Simulation summary

crystal  symmetry  case  expt.  functional  remark  result
Fe3Ni2  C2/m  -0.75% uniaxial strain along [001]  -  SevenNet-0 (machine-learned potential)  -  volume 11 Å³ per atom
hexagonal barium titanate  P63/mmc, hexagonal  +2% axial strain along [0001] at fixed cross-section  -  GGA-PBE  -  mean distance to the nearest neighbour 2.171 Å; shortest distance from O to its first shell of neighbours 1.984 Å; longest distance from O to its first shell of neighbours 2.016 Å
VTi2HfO8  Pmmm, orthorhombic  sheared by +1.8% between the [010] and [001] axes  -  r²SCAN  -  largest spin moment on one atom 0.870 μB
La3Si7  Cmmm, orthorhombic  -  -  GGA-PBEsol  -  formation energy -0.4 eV per atom
NbTaC2  P4/mmm  -  -  revPBE  -  formation energy -0.7 eV per atom
barium iron niobate  P4/mmm, tetragonal  biaxially strained by +2% in the (001) plane, cell otherwise fixed  -  GGA-PBEsol  -  density of states within about 0.2 eV of the Fermi level 0.256 states/eV per atom; spin polarisation near the Fermi level -44.10 %; largest spin moment on one atom 3.492 μB; energy relative to the unstrained cell 11.71 meV/atom; mean in-plane stress, positive in tension 6.969 GPa
rutile cobalt(II) fluoride  -  -  transverse speed of sound 2.922 km/s (rutile, 298 K, isotropic Hill average from single-crystal elastic constants, resonance), Debye temperature 422.5 K (rutile, 298 K, from elastic constants, from Hill average sound velocities at room temperature, ultrasonic pulse)  GGA-PBEsol  -  transverse speed of sound in a polycrystal 2.654 km/s; elastic Debye temperature 396.2 K
Mn2P2S3Se3  Cm  -1% biaxial strain in the (001) plane  unstrained MnPS1.5Se1.5 (alloy, layered rhombohedral, MnPSe3 type, R-3): ordered moment 4.37 μB (for Mn, 15 K, neutron magnetic PDF)  LDA+U  -  largest spin moment on one atom 4.283 μB
Sr6CN2Te  P4/mmm, tetragonal  under 2 GPa pressure  -  MACE-MPA-0 (machine-learned potential)  -  volume 25 Å³ per atom
GaIn3TeSe3  Cm, monoclinic  -  -  PBE+D3(BJ)  -  volume 29 Å³ per atom
Al2GaSbAs2  I-4m2, tetragonal  under 4 GPa pressure  -  GGA-PBE  without LO-TO splitting  highest zone-center phonon frequency 378 cm⁻¹
WMoS2Se2  P3m1  +2% uniaxial strain along [11-20], other dimensions held  -  PBE+D3(BJ)  -  mean distance to the nearest neighbour 2.447 Å; shortest distance from S to its first shell of neighbours 2.403 Å; longest distance from S to its first shell of neighbours 2.423 Å
Pb2SnTiO6  P4mm  -  -  B3LYP  -  calculated smallest direct gap 3.623 eV
W2CrO9  P4/mmm  on the lattice of W2MoO9  -  r²SCAN  -  density of states within about 0.4 eV of the Fermi level 0.410 states/eV per atom; largest spin moment on one atom 1.656 μB
AlMoPt2  Pmm2  -  -  PBEsol+SOC  -  calculated band gap 0.0 eV
NiCoPI  P3m1, trigonal  -  -  revPBE  doubtful: it relaxed to a cell whose proportions differ from the given one's by over 8%  density of states within about 0.2 eV of the Fermi level 0.870 states/eV per atom; mean Fermi velocity 1.941 10⁵ m/s
TiReS4  -  sheet, +1.5% biaxial strain in its plane  -  GGA-PBE  -  density of states within about 0.2 eV of the Fermi level 0.274 states/eV per atom; energy relative to the unstrained cell 5.656 meV/atom; mean in-plane stress, positive in tension 2.017 N/m
TaNbMo2S8  Imm2  +2% biaxial strain in the (010) plane, other dimensions held  -  GFN1-xTB (tight binding)  -  density of states within about 0.4 eV of the Fermi level 0.432 states/eV per atom; energy relative to the unstrained cell 7.809 meV/atom; mean in-plane stress, positive in tension 3.429 GPa
CrAg5O4  Pmn21, orthorhombic  -  -  PBE+U  -  volume 16 Å³ per atom
tungsten ditelluride  -  atomically thin sheet, ε_biax = +2% in plane  -  GGA-PBE  without LO-TO splitting  highest zone-center phonon frequency 236 cm⁻¹
MoNbN2  P-3m1, trigonal  under 5 GPa pressure  -  r²SCAN  -  lattice constant a 2.874 Å; lattice constant c 5.733 Å; density 8.781 g/cm³; mean distance to the nearest neighbour 2.184 Å; shortest distance from Nb to its first shell of neighbours 2.210 Å; longest distance from Nb to its first shell of neighbours 2.210 Å
AgCoO2  P4/mmm  -  -  BLYP  not the ground state  formation energy -0.3 eV per atom
PbTi2Li4SiO10  P-4m2, tetragonal  lattice fixed to that of Li4Ti2SiGeO10  -  GGA-PBEsol  -  mean distance to the nearest neighbour 1.803 Å; mean distance from the Pb site to its 4 nearest neighbours 2.021 Å
Zn2MgO3  P3m1, trigonal  P3m1 atomic arrangement with 17% mixed pairs  -  HSE06  doubtful: it includes the strain energy of another functional's geometry  energy relative to the P63mc order 2.096 meV/atom
w-aluminum nitride  -  -  band gap 6.2 eV (2H, direct)  GW (G₀W₀@PBE)  -  calculated smallest direct gap 5.794 eV
AuCuAg  I4mm, tetragonal  lattice fixed to that of AgCuIn  -  MS2  -  density of states within about 0.2 eV of the Fermi level 0.302 states/eV per atom; mean Fermi velocity 10.64 10⁵ m/s
Ni2FeCo  Pmmm, orthorhombic  -  -  MEAM (force field)  not the ground state  bulk modulus 195 GPa
Sn3HfS8  P-4m2, tetragonal  under 3 GPa pressure  -  HSE03  -  calculated band gap 0.2 eV
Mo2W2NbTa  Amm2, orthorhombic  +2% axial strain along [010] at fixed cross-section  -  GGA-PBEsol  -  density of states within about 0.2 eV of the Fermi level 0.498 states/eV per atom; energy relative to the unstrained cell 7.580 meV/atom; uniaxial stress, positive in tension 7.445 GPa
Sn2K2Si2O7  P-3m1, trigonal  -  -  GGA-PBE  -  calculated band gap 2.7 eV
Sn4ZrHfS12  -  atomically thin sheet, uniaxially strained by +2% along a shortest lattice vector  -  GGA-PBE  -  lattice constant a 7.508 Å; lattice constant b 9.772 Å; mean distance to the nearest neighbour 2.591 Å; height between the outermost atoms 2.950 Å; shortest distance from Hf to its first shell of neighbours 2.574 Å; longest distance from Hf to its first shell of neighbours 2.591 Å
Sn3GeO8  I-42m, tetragonal  biaxially strained by -1.2% in the (001) plane  -  rigid-ion Morse (force field)  -  volume 11 Å³ per atom